SnSiSe3 (space group Cc) | rev-vdW-DF2 | volume 29 Å³ per atom
AlAu6Si (space group Pmn2_1) | r2SCAN | volume 18 Å³ per atom
H4Si9O16 (space group I-4) | r2SCAN+rVV10 | volume 15 Å³ per atom
NbLaBaO5 (space group P-1) | r2SCAN | volume 15 Å³ per atom
Co4Cu3O7 (space group R3m) | r2SCAN | volume 10 Å³ per atom
Pb7C2 (space group P2_1/m) | r2SCAN | volume 26 Å³ per atom
Sc3LaSi3 (space group R3c) | r2SCAN | volume 22 Å³ per atom
RhTe2 (space group C2/m), no spin | r2SCAN+rVV10 | volume 24 Å³ per atom [lab value: RhTe2 (Pa-3): volume 22.27 Å³/atom (diffraction)]
TcHo4Ge (space group P2_1/m), NM calculation | r2SCAN | volume 24 Å³ per atom
HgTeS3 (space group Cc) | r2SCAN | volume 28 Å³ per atom
AlMn6Ti4Ge (space group P-3m1) | PBEsol | volume 13 Å³ per atom
MoIn2O3 (space group P3) | r2SCAN | volume 16 Å³ per atom